Simulation summary

rhombohedral O<sub>3</sub>TlY [No. 155]
functional: r2SCAN+D3(BJ)
volume per atom: 14.5 Å³ per atom

Mg2SSe [Ima2]
functional: r²SCAN
volume per atom: 24.3 Å³ per atom

rhombohedral Sb [R-3m], -1% biaxial strain in the (0001) plane
functional: SevenNet-0 (machine-learned potential)
volume per atom: 31.8 Å³ per atom
measured: unstrained Sb (R-3m): volume 29.99 Å³/atom (78 K, diffraction)

Cd3SSeTe [Imm2, #44], (001)-plane biaxial strain: +2%
functional: GGA-PBE
volume per atom: 30.8 Å³ per atom